| crystal | symmetry | functional | result | lab value |
|---|---|---|---|---|
| CuAuIn2Se4 | P-42m | r2SCAN+rVV10 | total magnetic moment per atom 0.00 μB per atom | - |
| rhombohedral TlAcSe₂ | R3̄m, rhombohedral | HSE06 with spin-orbit coupling | theoretical bandgap 2.30 eV | - |
| trigonal Li₄U₃Bi₄ | P3̄m1, trigonal | GGA-PBE | maximum magnetic moment on an individual atom 2.86 μ_B; magnetisation μ0M 0.00 T; absolute value of the spin polarization at EF 0.0 %; energy by which FM order is favored over the best competing order 0.0 meV per magnetic atom | - |
| tetragonal LaGeI | P4/nmm, tetragonal | r2SCAN+rVV10 | theoretical density 6.08 g cm⁻³; cohesion energy 4.45 eV per atom; Fermi-level density of states 0.229 per eV per atom | - |
| cubic Sr₂PtSe | Fm3̄m, cubic | r2SCAN+rVV10 | G-modulus 29 GPa; Young's modulus 74 GPa | - |
| rhombohedral BaHf(BO₃)₂ | R3̄c, rhombohedral | r²SCAN | volume 13.0 A^3/atom | BaHf(BO3)2 (R3c): volume = 13.00 Å³/atom (295 K, diffraction) |
| cubic BaIrP | P2₁3, cubic | r2SCAN+rVV10 | volume 22.6 A^3/atom | - |
| KEuAu5Ge3 | P4mm | the learned potential PET-OMATPES, at its own relaxed structure and not DFT's | volume after relaxation with a machine-learning potential only 21.94 A^3/atom; ML-potential formation energy at its own relaxed geometry -0.389 eV per atom; energy above the hull after geometry optimization with a machine-learning force field alone 33 meV atom⁻¹ | - |
| monoclinic LuScSnI₂ | P2/m, monoclinic | r²SCAN | total magnetic moment per atom 0.00 μB per atom | - |
| orthorhombic CeRu₂B₂ | Fddd, orthorhombic | r²SCAN | volume 14.6 A^3/atom | CeRu2B2 (F222): volume = 14.73 Å³/atom (diffraction) |
| tetragonal CsCu₂F₆ | I4₁/amd, tetragonal | GGA-PBE | volume 15.6 A^3/atom | - |
| M'-type lutetium tantalate | - | DD-r2SCANH with spin-orbit coupling | theoretical bandgap 6.64 eV | - |